L12 AgAu$_3$, Pd-for-Ag substitution, substitution level 1/8; PET-OMat-S (machine-learned potential); substitution energy: -0.12 eV
wurtzite zinc telluride; bond-order (force field); volume per atom: 27.4 Å3/atom; vs observed: volume 27.59 Å³/atom (diffraction)
L10 MnGa; GGA-PBE; volume per atom: 13.5 Å3/atom
ordered Sn$_{0.5}$Ge$_{0.5}$O (P4/nmm), neutral Sn antisite on the Ge site, 32-site supercell, all Δμ = 0 relative to the elemental phases; LDA (remark: doubtful: it includes the strain energy of another functional's geometry); formation energy E$_f$: -0.46 eV
Cs$_2$PbSnI$_6$ (P4/mmm); GGA-PBEsol; enthalpy of formation: -1.16 eV per atom
Sb2Se3 (Pnma), sheet, 1 layer; LDA; m$_h$* (harmonic average over directions): 0.584 mₑ
Sc5GaN6 (C2/m), Sn substituting for Sc (site 1 of 3), 1 in 10; r²SCAN (remark: doubtful: it includes the strain energy of another functional's geometry); substitution energy: 5.61 eV
ordered W$_{0.5}$Mo$_{0.5}$Ge$_{0.5}$Si$_{1.5}$(110) surface (P4mm), 4.6 Å thick film; GGA-PBE; computed VBM–CBM gap: 0.00 eV
Li2AgSn (F-43m), (110) surface, 4.7 Å film; GGA-PBEsol; work function: 3.83 eV
Li2Sn5 (P4/mbm), Au substituting for Li, 1 in 8; LAK (remark: doubtful); electronic DOS in a window of about ±0.4 eV centered on the Fermi energy: 0.316 states/eV per atom
beta-quartz silica; GGA-PBE; enthalpy of formation: -2.80 eV per atom; vs observed: SiO2 (low-temperature quartz, P3121): formation enthalpy -911.5 kJ/mol (298 K)
Hf3S5Se (P3m1), Cl substituting for S (site 1 of 5), 1 in 20; GGA-PBE (remark: doubtful: it includes the strain energy of another functional's geometry); substitution energy: 0.13 eV
ferroelectric lithium niobate (R3c), W-for-Nb substitution, substitution level 1/8; GGA-PBEsol; cell parameter a: 5.138 Å; unit-cell edge length c: 13.76 Å; ⟨d⟩ from the doped site to its 6 NNs: 1.940 Å; ΔV$_{atom}$/V$_{atom}$: -0.160 %
Mg$_5$Au (R32), Cu-for-Au substitution, substitution level 1/4; GGA-PBEsol; substitution energy: 1.42 eV
ordered In$_{0.5}$Ga$_{0.5}$Se$_{0.5}$Te$_{0.5}$ (P3m1), 2D sheet, 4 layers thick; PBE+D3(BJ) (remark: doubtful); E$_{vac}$ − E$_{VBM}$: 4.60 eV
ordered In$_{0.4}$Ga$_{0.6}$P (R3m), Hg-for-In substitution (site 2 of 2), doped with 25% mercury; GGA-PBEsol (remark: doubtful: the moment doesn't fit the electron count, so bands are partly filled on this k-mesh); net spin magnetic moment per cell: 0.504 μ_B; highest spin moment of any atom: 0.211 μ_B
NaAuF$_4$ (sodium tetrafluoroaurate) (I4/mcm); PBE0 (remark: doubtful); computed maximum gap around the Fermi energy: 4.699 eV
Janus SnSSe (P3m1), sheet, 1 layer; PBE+D3(BJ); cleavage energy E$_{cl}$: 0.35 J m-2
Cu$_2$ZnGeTe$_4$ (I$\bar{4}$2m), neutral Te antisite on the Cu site, biaxially strained by -0.5% in the (001) plane (ordered-cell indices), supercell of 32 atoms, chemical potentials of the pure elements; GGA-PBEsol; formation energy E$_f$: 2.00 eV
CdBiS$_2$Br(100) surface (C2/m), 19.9 Å thick film; GGA-PBE; surface energy σ: 0.31 J m-2
cubic diamond (carbon); GGA-PBEsol; computed maximum gap around the Fermi energy: 4.024 eV; computed E$_{LUMO}$ − E$_{HOMO}$: 4.024 eV; vs observed: band gap 5.6 eV (diamond)
InP (indium phosphide), (10$\bar{1}$0)-cut slab, ~10 Å thick; GGA-PBE; electronic DOS in a window of about ±0.2 eV centered on the Fermi energy: 0.485 states/eV per atom
MoFe$_2$B$_4$(001) surface (Immm), 18.8 Å thick film; CHGNet 0.3.0 (machine-learned potential); surface energy σ: 1.10 J m-2
B11 TiAg (P4/nmm), Au-for-Ag substitution, substitution level 1/16; WC; electronic DOS in a window of about ±0.4 eV centered on the Fermi energy: 0.550 states/eV per atom
Sn5Si4Ge (R3m); PET-OMat-S (machine-learned potential); G$_{Hill}$: 24.76 GPa; E$_{VRH}$: 63.18 GPa; elastic stiffness constant C$_{11}$: 76.45 GPa; elastic stiffness constant C$_{12}$: 27.75 GPa; elastic stiffness constant C$_{13}$: 29.75 GPa; elastic stiffness constant C$_{33}$: 98.12 GPa
ordered WS$_{1.5}$Se$_{0.5}$, 2D sheet; GGA-PBEsol (remark: doubtful); E$_{vac}$ − E$_{CBM}$: 3.51 eV
TlSrI3 (No. 63); GGA-PBE (remark: doubtful: it includes the strain energy of another functional's geometry); enthalpy of formation: -1.42 eV per atom
AlGa3 (Pm-3m); r²SCAN; electronic DOS in a window of about ±0.4 eV centered on the Fermi energy: 0.377 states/eV per atom
WSi2, (001) film, about 8 Å thick; GGA-PBEsol; cell parameter a: 3.202 Å; average nearest-neighbour interatomic distance: 2.547 Å; vertical distance between the top and bottom atoms: 6.354 Å
BiInSe3, neutral In vacancy in a sheet, 35-atom cell; GGA-PBE (remark: doubtful: the moment doesn't fit the electron count, so bands are partly filled on this k-mesh); net spin magnetic moment per cell: 2.509 μ_B; highest spin moment of any atom: 0.517 μ_B
Be$_3$ZnS$_2$Se$_2$(11$\bar{2}$0) surface (R3m), 3.6 Å thick film; GGA-PBEsol; average nearest-neighbour interatomic distance: 2.085 Å; film thickness t from the outermost nuclear positions: 2.694 Å; minimum interatomic distance: 1.995 Å
Ti$_2$Mo$_2$CN (I$\bar{4}$m2); GGA-PBEsol; cell parameter a: 4.196 Å; unit-cell edge length c: 8.420 Å; density: 7.027 g/cc; average nearest-neighbour interatomic distance: 2.014 Å; minimum interatomic distance: 1.992 Å